At the DFT-r2SCAN level, rhombohedral W$_2$CAl (R$\bar{3}$m) shows a crystallographic density D$_x$ of 12.82 g cm⁻³, a mean nearest-neighbor separation of 2.309 Å, a length of lattice vector a of 2.909 Å, a c of 21.55 Å and a mean bond length between the Al site and its 12 nearest neighbours of 2.867 Å.
At the DFT-PBEsol level, hexagonal ZnS (P6$_3$/mmc) shows a volume of 16 Å^3/atom. In experiments on ZnS (P63mc), the volume is 19.81 Å³/atom (diffraction).